First-principles data

1. Ru2RhCo (space group #10), same cell size and shape as Ru2RhPt: DFT-PBEsol magnetic moment per atom 0.2 Bohr magnetons per atom
2. VS2 (space group R-3m), -0.8% biaxial strain in the (0001) plane: r2SCAN+rVV10 magnetic moment per atom 0.2 Bohr magnetons per atom
3. ZrIrCoAl (space group #216): DFT-PBEsol magnetic moment per atom 0.2 Bohr magnetons per atom
4. ZrFeIrIn (space group #216), same cell size and shape as TiFeIrIn: SOGGA magnetic moment per atom 0.0 Bohr magnetons per atom
5. Mn3GaN (manganese gallium nitride) (space group #221): DFT-r2SCAN magnetic moment per atom 2.1 Bohr magnetons per atom
6. Co3N (tricobalt nitride) (space group #187): DFT (LDA) magnetic moment per atom 0.8 Bohr magnetons per atom
7. Pt7Ni2 (space group #162), (11-20)-plane biaxial strain: +2.4%, cell clamped out of plane: EV93 magnetic moment per atom 0.4 Bohr magnetons per atom
8. L21 MnFe2Ga (space group Fm-3m): DFT-r2SCAN (remark: not the ground state) magnetic moment per atom 1.9 Bohr magnetons per atom
9. Tm2In (space group #194), 4 GPa: DFT-r2SCAN magnetic moment per atom 1.0 Bohr magnetons per atom
10. MnFeAl4 (space group #123): SOGGA magnetic moment per atom 0.2 Bohr magnetons per atom
11. Mn2Cd2SSe3 (space group R3m): optB88-vdW (remark: not the ground state) magnetic moment per atom 1.2 Bohr magnetons per atom
12. FeB (iron monoboride) (space group #63): vdW-DF-C09 magnetic moment per atom 0.7 Bohr magnetons per atom [experiment: FeB (Pnma): net moment = 0.55 μB/atom (from magnetic isotherms, on a polycrystal)]
13. Sc2TiCu3 (space group Cmmm): DFT-PBEsol magnetic moment per atom 0.1 Bohr magnetons per atom
14. CrCo3Ni (space group #8): DFT-r2SCAN (remark: doubtful) magnetic moment per atom 0.6 Bohr magnetons per atom
15. TaNiCuAl (space group #216), same cell size and shape as TaIrCuAl: DFT-HSE06 magnetic moment per atom 0.0 Bohr magnetons per atom
16. CrCdInF6 (space group P312): r2SCAN+rVV10 magnetic moment per atom 0.3 Bohr magnetons per atom
17. VPdSb (space group F-43m), at 2.5 GPa: MS-PBEl magnetic moment per atom 0.7 Bohr magnetons per atom
18. MnCo (space group #221): optB88-vdW+SOC magnetic moment per atom 2.0 Bohr magnetons per atom
19. CrNi5 (space group P-62m): DFT-r2SCAN magnetic moment per atom 0.9 Bohr magnetons per atom
20. YTiCu2 (space group #123): DFT (LDA) magnetic moment per atom 0.0 Bohr magnetons per atom
21. Co4Al3Ge (space group P4/mmm): optB86b-vdW magnetic moment per atom 0.2 Bohr magnetons per atom
22. AgCuMnSiTe4 (space group #82): r2SCAN+rVV10 magnetic moment per atom 0.6 Bohr magnetons per atom
23. Gd3RbTl2S6 (space group C2/m): PBEsol+U+SOC magnetic moment per atom 1.7 Bohr magnetons per atom
24. CoPt (space group #166): DFT-PBEsol magnetic moment per atom 1.0 Bohr magnetons per atom [experiment: CoPt (tetragonal, P4/mmm): saturation moment per atom = 1.18 μB]
25. Mn2CoGa (space group #216), (111) plane strained biaxially by +0.8%: DFT-PBEsol (remark: doubtful) magnetic moment per atom 0.5 Bohr magnetons per atom [experiment: unstrained Mn2CoGa (F-43m): saturation moment per atom = 0.5125 μB (polycrystal, 5 K, SQUID VSM magnetisation)]
26. CdLa2VO6 (space group #148): DFT-r2SCAN magnetic moment per atom 0.1 Bohr magnetons per atom
27. MnRh2Ga (space group #225): DFT (LDA) magnetic moment per atom 1.0 Bohr magnetons per atom
28. Ni2AuCu (space group #12): DFT-PBEsol magnetic moment per atom 0.2 Bohr magnetons per atom
29. CsVI6 (space group #12): optB88-vdW magnetic moment per atom 0.1 Bohr magnetons per atom
30. InGeCrF6 (space group P3), +0.75% uniaxial strain along [11-20]: r2SCAN+rVV10 magnetic moment per atom 0.3 Bohr magnetons per atom
31. Ti3AuN (space group #221), (001)-plane biaxial strain: +3%, cell clamped out of plane: DFT-HSE06 magnetic moment per atom 0.3 Bohr magnetons per atom
32. Dy2CuAu (space group #225), shear strain of +4.5% between the [110] and [001] directions: DFT-PBEsol magnetic moment per atom 2.4 Bohr magnetons per atom